GdFeSi (P4/nmm): calculated and measured properties

### Lattice constant c
| source | value | notes |
|---|---|---|
| experiment | 6.798 Å | PbFCl type |
| experiment | 6.806 Å | polycrystal, powder X-ray diffraction |
| PBEsol | 6.555 Å | calculated |

### Net moment
| source | value | notes |
|---|---|---|
| experiment | 2.37 μB | saturation moment per atom, PbFCl type |
| PBE | 0 μB/atom | calculated |
| r²SCAN | 1.797 μB/atom | calculated |
| BEEF-vdW | 2.48 μB/atom | calculated |
| PBEsol | 2.448 μB/atom | calculated |
| r2SCAN+rVV10 | 1.803 μB/atom | calculated |

### Lattice constant a
| source | value | notes |
|---|---|---|
| experiment | 4.007 Å | polycrystal, powder X-ray diffraction |
| PBEsol | 3.989 Å | calculated |